| formula | theory | average volume per atom [A^3/atom] | measured |
|---|---|---|---|
| hcp cobalt metal | r²SCAN | 10.6 | volume = 11.07 Å³/atom (diffraction) |